Calculated properties

rVV10 run on Cu2SnSiO6 (No. 25) (remark: not the ground state) finished: lowest optical phonon at the zone centre (negative if imaginary) = 32.22 cm⁻¹
HSE06 hybrid DFT run on ZrTiMo intermetallic (No. 156) finished: energy of formation = 0.06 eV/atom
r2SCAN meta-GGA run on InTe (Immm) finished: volume = 30.1 Å³/atom; vs lab value: InTe (Fm-3m): volume = 29.22 Å³/atom (diffraction)
r2SCAN meta-GGA run on In2SbS (No. 123) finished: energy of formation = -0.35 eV/atom
LAK run on PdCu3 intermetallic (No. 194) finished: volume = 13.3 Å³/atom; vs lab value: PdCu3 (P4/mmm): volume = 12.50 Å³/atom (diffraction)
SevenNet-l3i5 (machine-learned potential) run on zirconium titanium silicide (ZrTiSi2) (No. 38) finished: lowest optical phonon at the zone centre (negative if imaginary) = 147.5 cm⁻¹
PET-OMAD-S (machine-learned potential) run on In3AlP4 (I-42m), -2.4% biaxial strain in the (100) plane finished: energy relative to the unstrained cell = 8.041 meV/atom, mean in-plane stress, positive in tension = -2.277 GPa
r2SCAN meta-GGA run on Ge2Sn2TeSSe2 (No. 8) (remark: doubtful: it includes the strain energy of another functional's geometry) finished: energy of formation = -0.22 eV/atom